Calculated properties

Ni2TeBr2 (R3m)
functional: r2SCAN
ΔE_f: -0.43 eV atom⁻¹

chalcopyrite GaCuSe₂ (I4̄2d)
functional: r2SCANh
magnetic moment: 0.00 μ_B/atom

galena (PbS) (Fm-3m)
functional: r2SCAN
ΔE_f: -0.67 eV atom⁻¹
experiment: formation enthalpy -100 kJ/mol, or -0.518 eV/atom (298 K)

MoTa₄C₅ (I4/m), compare: mixture
functional: PBE
electronic band gap at the PBE level: 0.00 eV

Cd₄HgO₅ (I4/m)
functional: r2SCAN
mass density: 9.12 g/cm3
decomposition energy (negative if stable): 45 meV/atom
cohesive energy of the solid: 2.94 eV atom⁻¹
density of states at the Fermi level: 0.069 per eV per atom

Fe₂F₇ (Imma)
functional: PBE
ΔE_f: -2.04 eV atom⁻¹

CaNb2O4 (Pnnm)
functional: HSE06
theoretical band-gap energy: 1.99 eV

Mn3O4 (Cmcm), double counting: following, kelvin: 600
functional: PBEsol+DMFT at 600 K, paramagnetic
DMFT gap in the paramagnetic phase: 0.9 eV
maximum persistent local magnetic moment along one axis in the paramagnetic state (DMFT): 4.8 Bohr magnetons
largest instantaneous local magnetic moment along one axis from DMFT: 4.84 Bohr magnetons

AlBeAu (F4̄3m)
functional: r2SCAN
magnetic moment: 0.00 μ_B/atom

Cr₂FeBr₆ (Cc)
functional: r2SCAN+U+rVV10
magnetic moment: 0.00 μ_B/atom

LiB (C2/m)
functional: r2SCAN
magnetic moment: 0.00 μ_B/atom

Pd₃F₁₀ (C2/m)
functional: r2SCAN
degree of spin polarisation of a current flowing in the best direction: 0.0 %
maximum altermagnetic splitting ΔE_max: 0.00 eV
mean altermagnetic spin-splitting energy ⟨ΔE⟩: 0.000 eV

NpCoB4 (Pbam), no spin
functional: r2SCAN
mass density: 10.29 g/cm3
cohesive energy of the solid: 5.96 eV atom⁻¹
density of states at the Fermi level: 1.695 per eV per atom

Pb2P2Se6 (P21/c)
functional: r2SCAN
magnetic moment: 0.00 μ_B/atom

CoS₂ (C2/m)
functional: PBEsol
ΔE_f: -0.51 eV atom⁻¹
experiment: CoS2 (cattierite, Pa-3): formation enthalpy -140.2 kJ/mol (298 K)

Mg₂KCsF₆ (Fm3̄m)
functional: r2SCAN+rVV10
theoretical band-gap energy: 7.79 eV

Li11Ga3 (P2/m)
functional: PBE
magnetic moment: 0.00 μ_B/atom

Mn2ReCl7 (C2)
functional: r2SCAN+rVV10
remark: the magnetic order is undecided
largest atomic magnetic moment: 4.39 Bohr magnetons
magnetisation μ_0M: 0.00 T
energetic preference for ferromagnetism over the lowest-lying alternative ordering: -26 meV per magnetic atom

V₂CoO₅F₂ (C2/c)
functional: r2SCAN+U
ΔE_f: -2.25 eV atom⁻¹

Th₄Lu₄La₃ (I4/mmm)
functional: r2SCAN
shear modulus G: 26.4 GPa
Young's modulus E: 65.2 GPa

BaH₂SO (Pnma)
functional: r2SCAN+rVV10
ΔE_f: -1.58 eV atom⁻¹

MnF₄ (I4₁md)
functional: r2SCANh
atomic volume: 11.3 Å³ per atom

InPt₅EuP₂ (P4/mmm)
functional: r2SCAN
magnetic moment: 0.00 μ_B/atom

Ta₂MgS₆ (C2/m)
functional: r2SCAN
atomic volume: 18.2 Å³ per atom

dehydroxylated pyrophyllite (Al₂Si₄O₁₁), compare: mixture
functional: RPBE
RPBE equilibrium volume: 15.30 Å³ per atom
energy of formation E_f at the RPBE level: -2.673 eV atom⁻¹
experiment: volume 13.06 Å³/atom (diffraction)

CdAuGd (P6̄2m)
functional: r2SCAN
atomic volume: 23.1 Å³ per atom

Gd2S3 (Pnma)
functional: r2SCAN
largest atomic magnetic moment: 6.99 Bohr magnetons
magnetisation μ_0M: 0.00 T
energetic preference for ferromagnetism over the lowest-lying alternative ordering: -2 meV per magnetic atom

NaKSiF₆ (P4₂/mmc)
functional: r2SCAN
ΔE_f: -3.36 eV atom⁻¹

Al₄RhCaSi₂ (P4/mmm)
functional: r2SCAN
magnetic moment: 0.00 μ_B/atom

Fe₃Na₂O₆ (P1̄)
functional: r2SCAN+U+rVV10
largest atomic magnetic moment: 3.96 Bohr magnetons
magnetisation μ_0M: 0.00 T
energetic preference for ferromagnetism over the lowest-lying alternative ordering: -33 meV per magnetic atom

WVCrO₆ (P4₂nm)
functional: r2SCAN+U
largest atomic magnetic moment: 2.42 Bohr magnetons
magnetisation μ_0M: 0.00 T
energetic preference for ferromagnetism over the lowest-lying alternative ordering: -6 meV per magnetic atom

HgSc₄F₂ (P3̄m1)
functional: r2SCAN
magnetic moment: 0.00 μ_B/atom